First-principles data

Co$_{5}$Rh$_{2}$Ni in Cm, monoclinic
functional: DFT-r2SCAN
electronic density of states near the Fermi level (within about 0.4 eV): 0.944 states/eV per atom
spin polarisation of the electronic states near the Fermi level: -63.48 %
largest local magnetic moment (spin contribution): 2.055 μ_B

Rb$_{4}$PtAs$_{2}$ in R$\bar{3}$m, rhombohedral
functional: r2SCAN+SOC
electronic density of states near the Fermi level (within about 0.4 eV): 0.635 states/eV per atom

BaSi$_{2}$ in P6/mmm, hexagonal
functional: mBEEF
electronic density of states near the Fermi level (within about 0.4 eV): 0.508 states/eV per atom

Pd2AuBi in Fm-3m, Si substituting for Bi, 1 in 8
functional: DFT-PBEsol
electronic density of states near the Fermi level (within about 0.4 eV): 0.371 states/eV per atom

La4InCl5 in P-1
functional: DFT-HSE06
electronic density of states near the Fermi level (within about 0.4 eV): 0.373 states/eV per atom

VPt$_{14}$Zn in P4/mmm, tetragonal, v$_{Pt}^{×}$ defect (site 1 of 5), supercell of 32 atoms
functional: DFT-PBEsol
electronic density of states near the Fermi level (within about 0.4 eV): 1.054 states/eV per atom

Sc$_{3}$Se in Cmcm, orthorhombic
functional: DFT-PBEsol
electronic density of states near the Fermi level (within about 0.4 eV): 1.052 states/eV per atom
modulus of rigidity (Hill average): 44.77 GPa
modulus of elasticity (Hill average): 111.9 GPa
isotropic Poisson ratio (VRH): 0.249
v$_{L}$ (polycrystal): 5.565 km/s
aggregate shear-wave velocity V$_{S}$: 3.215 km/s

Hf$_{4}$SnC$_{2}$Bi in P$\bar{6}$m2, hexagonal
functional: MS-B86bl
remark: doubtful
electronic density of states near the Fermi level (within about 0.4 eV): 0.379 states/eV per atom

YRu$_{2}$Ga$_{2}$B in P4/mmm, tetragonal, Mn$_{Ru}$ defect, 1 in every 8 substituted
functional: DFT-HSE06
electronic density of states near the Fermi level (within about 0.4 eV): 0.287 states/eV per atom

Sc4Ga5Al in P4/m
functional: DFT-r2SCAN
electronic density of states near the Fermi level (within about 0.4 eV): 0.438 states/eV per atom

Ti$_{3}$Cr$_{2}$Si$_{3}$ in P6$_{3}$/mcm, hexagonal
functional: DFT-PBEsol
remark: doubtful: the average over energy may be far from the value at the Fermi level itself, and can even change the other way
electronic density of states near the Fermi level (within about 0.4 eV): 0.780 states/eV per atom

Ca2Rh3PtSn4 in P-4m2, neutral Ca vacancy, 30-atom cell
functional: BEEF-vdW
electronic density of states near the Fermi level (within about 0.4 eV): 0.570 states/eV per atom

TiRuP in P31m, trigonal, As$_{P}$ defect (next to 6 Ru and 3 Ti), 1 in every 9 substituted
functional: r2SCAN+D3(BJ)-ATM
electronic density of states near the Fermi level (within about 0.4 eV): 0.598 states/eV per atom

Y$_{6}$FeIn$_{2}$ in P$\bar{6}$2m, hexagonal, V$_{Y}^{×}$ defect (14-fold site), supercell of 27 atoms
functional: DFT-r2SCAN
electronic density of states near the Fermi level (within about 0.4 eV): 0.852 states/eV per atom
spin polarisation of the electronic states near the Fermi level: 14.70 %
net spin magnetic moment per cell: 2.075 μ_B
largest local magnetic moment (spin contribution): 2.571 μ_B

La$_{2}$Ru$_{5}$Si$_{4}$ in Fmmm, orthorhombic
functional: HSE12s
electronic density of states near the Fermi level (within about 0.4 eV): 0.190 states/eV per atom

Rb$_{2}$NiBr$_{4}$Cl$_{2}$ in I4/mmm, tetragonal, V$_{Rb}^{×}$ defect, supercell of 36 atoms
functional: DFT-PBEsol
electronic density of states near the Fermi level (within about 0.4 eV): 0.425 states/eV per atom

La2CuO4 in Cmce, Cl substituting for O (6-fold site), 1 in 16
functional: DFT-PBEsol
electronic density of states near the Fermi level (within about 0.4 eV): 0.140 states/eV per atom

Mn$_{3}$ZnC in Pm$\bar{3}$m, cubic, Cd$_{Zn}$ defect, 1 in every 7 substituted
functional: DFT-PBEsol
electronic density of states near the Fermi level (within about 0.4 eV): 0.897 states/eV per atom
spin polarisation of the electronic states near the Fermi level: -22.06 %
net spin magnetic moment per cell: 40.39 μ_B
largest local magnetic moment (spin contribution): 1.965 μ_B

Ta5NbN3 in R3, neutral Nb vacancy, 36-atom cell
functional: r2SCAN+SOC
electronic density of states near the Fermi level (within about 0.4 eV): 0.390 states/eV per atom

Pt$_{3}$Ag in P$\bar{6}$m2, hexagonal
functional: N12
electronic density of states near the Fermi level (within about 0.4 eV): 1.153 states/eV per atom

Ru2PtAg in Cm, neutral Ru-on-Pt antisite, 36-atom cell
functional: DFT (LDA)
electronic density of states near the Fermi level (within about 0.4 eV): 0.896 states/eV per atom

Mg$_{4}$La$_{3}$Sc in P4/mmm, tetragonal, Li$_{Mg}$ defect (9-fold site), with 25% lithium
functional: HSE12s
electronic density of states near the Fermi level (within about 0.4 eV): 0.867 states/eV per atom

MnAl$_{2}$Si in P6$_{3}$/mmc, hexagonal, Sn$_{Al}$ defect, 1 in every 16 substituted
functional: DFT-HSE06
electronic density of states near the Fermi level (within about 0.4 eV): 0.278 states/eV per atom

Y3Mn2Ni7 in C2/m
functional: DFT-r2SCAN
electronic density of states near the Fermi level (within about 0.4 eV): 0.670 states/eV per atom
spin polarisation of the electronic states near the Fermi level: -28.27 %
largest local magnetic moment (spin contribution): 3.591 μ_B

Mg$_{14}$InBi in P$\bar{6}$m2, hexagonal
functional: r2SCAN+SOC
electronic density of states near the Fermi level (within about 0.4 eV): 0.389 states/eV per atom

InAl5N4P2 in Cm, neutral Al vacancy (site 1 of 5), 36-atom cell
functional: optB88-vdW
electronic density of states near the Fermi level (within about 0.4 eV): 0.058 states/eV per atom

rock-salt PuSb
functional: MGGAC
electronic density of states near the Fermi level (within about 0.4 eV): 1.694 states/eV per atom
spin polarisation of the electronic states near the Fermi level: 97.30 %
largest local magnetic moment (spin contribution): 5.048 μ_B
expt.: ordered moment = 0.75 μB (for Pu, at a low temperature, by neutron diffraction, on a single crystal)

TiPdZn2 in F-43m, neutral Zn vacancy (next to 4 Pd and 4 Zn), 32-atom cell
functional: HSE03
electronic density of states near the Fermi level (within about 0.4 eV): 0.448 states/eV per atom

alpha-WC, Ti$_{W}$ defect, 1 in every 18 substituted
functional: vdW-DF2
electronic density of states near the Fermi level (within about 0.4 eV): 0.261 states/eV per atom

Sc12TiIn3 in P4/mmm, neutral Sc-on-In antisite (site 2 of 2), 32-atom cell
functional: DFT-HSE06
electronic density of states near the Fermi level (within about 0.4 eV): 1.015 states/eV per atom

Au$_{4}$AgCu$_{2}$Sn$_{5}$ in P3m1, trigonal, Zn$_{Au}$ defect (site 2 of 4), 1 in every 12 substituted
functional: DFT (LDA)
electronic density of states near the Fermi level (within about 0.4 eV): 0.391 states/eV per atom

Sr$_{3}$YPt$_{8}$ in Cm, monoclinic, V$_{Pt}^{×}$ defect (site 1 of 4), supercell of 36 atoms
functional: DFT-PBEsol
electronic density of states near the Fermi level (within about 0.4 eV): 0.586 states/eV per atom